[PBEsol+D3(BJ)] PbCa₂F₆ [P3̄m1]: theoretical lowest direct band-gap energy E_dir = 4.921 eV
[PBE0@PBE] CdCl₂ [R3̄m], 2D sheet, 1 layer: theoretical lowest direct band-gap energy E_dir = 6.027 eV [expt.: bulk CdCl2 (R-3m): band gap 6.4 eV (single crystal, near-normal-incidence reflectance)]